## triclinic V$_2$Si$_2$O$_7$ (space group P-1, no. 2)
HSE06 results
volume: 11 Å³/atom

## tetragonal HfNbO4 (hafnium niobium oxide) (space group I41md, no. 109)
r2SCAN results
density: 7.54 g/cm³
energy above competing phases: 87 meV/atom
cohesive energy: 7.24 eV/atom

## monoclinic Sc$_2$Cr$_2$O$_7$ (space group C2/m, no. 12)
r²SCAN+U results
formation energy: -2.9 eV/atom

## rhombohedral Zr$_2$NiAl$_3$ (space group R-3m, no. 166), (12-32) surface plane, no spin
PBEsol results
work function: 4.0 eV

## tetragonal Ni$_2$GaGe$_3$ (space group P-4m2, no. 115)
r2SCAN results
bulk modulus: 122 GPa

## pyrophanite (manganese titanate) (space group R-3, no. 148)
spin-polarised G₀W₀@HSE06 results
margin from the conduction edge up to the lowest empty d level by G0W0 from HSE06: 0.00 eV

## rhombohedral LaCuO$_3$
r²SCAN+U results
formation energy: -2.3 eV/atom

## tetragonal Nb$_5$Cu$_4$Si$_4$ (space group I4/m, no. 87)
r2SCAN results
shear modulus: 108 GPa
Young's modulus: 274 GPa

## spinel Ni2CoO4 (space group Fd-3m)
r2SCAN results
bulk modulus: 211 GPa

## monoclinic CoNiAs$_4$ (space group P2/m, no. 10)
PBEsol+DMFT at 600 K with a fixed double counting results
magnetic ions' share of the states at the poorer edge of the gap by DMFT, taken as 0 if there is no gap or a wide band sets it: 0.00 %

## rock-salt rubidium iodide
r2SCAN results
formation energy: -1.7 eV/atom
experiment: formation enthalpy = -330 kJ/mol (298 K, thermochemical table)

## cubic potassium antimonide (space group Fm-3m, no. 225)
r²SCAN+rVV10 results
shear modulus: 9 GPa
Young's modulus: 22 GPa